Compound  Space group  System  Functional  Remark  Maximum zone-center phonon frequency (no LO-TO splitting) [1/cm]  measured
h-TiBaO3  -  +1% [1-100] uniaxial strain  rigid-ion Morse (force field)  without LO-TO splitting  816  unstrained TiBaO3 (P4mm): highest zone-centre phonon 519 cm⁻¹ (polycrystal, Raman)
WTi  Cmmm  +3.6% [001] uniaxial strain  EAM (force field)  without LO-TO splitting  253  -
Sr6N2BiP  Fm-3m  -  DFT-PBE  without LO-TO splitting  389  -
NiVP  F-43m  -  SevenNet-l3i5 (machine-learned potential)  without LO-TO splitting  349  -
ordered Mg0.6Zn0.4Se  I4/mmm  -  MACE-MPA-0+D3(BJ) (machine-learned potential)  without LO-TO splitting  268  -
AlGaInP3  P3m1  -2.25% strain along the [1-100] axis, no transverse cell relaxation  DFT-PBE  without LO-TO splitting  429  -
ordered Zr0.125Ti0.875N  C2/m  -  PET-OMat-S (machine-learned potential)  without LO-TO splitting  616  -
Ti2N2O  Cmc2_1  -  DFT-PBE  without LO-TO splitting  847  -
ordered Ge0.25Si0.75  Pmn2_1  -  SevenNet-0 (machine-learned potential)  without LO-TO splitting  387  Ge0.25Si0.75 (diamond-type random alloy, Fd-3m): highest zone-centre phonon 502 cm⁻¹ (film, 300 K, Raman scattering)
Rb2Te  Fm-3m  in the Rb2Se lattice  DFT-PBEsol  without LO-TO splitting  115  -
OsNbLi2S6  R3  -  SevenNet-0 (machine-learned potential)  without LO-TO splitting  429  -
ordered Hg0.25Zn0.75S  P-4m2  -2.4% (001) biaxial strain  DFT-PBEsol  without LO-TO splitting  333  -